Within rVV10, Ga3InSTe3 (P3m1) is found to have a wavenumber of the lowest-lying optical phonon at the Brillouin zone centre (negative if imaginary) of 17.31 cm⁻¹.
In the lab, Ag2HgI4 (P-42m) shows a = 6.34, c = 6.34 Å (diffraction). In the lab, Ag2HgI4 (I-4) shows a density of 6.1 g/cm³ (298 K). silver tetraiodomercurate (P-42m) was studied in r2SCAN meta-GGA, where its length of lattice vector a equals 6.499 Å, its cell parameter along the c axis equals 6.371 Å, its calculated density equals 5.701 g cm⁻³ and its average nearest-neighbor distance ⟨d_NN⟩ equals 2.843 Å.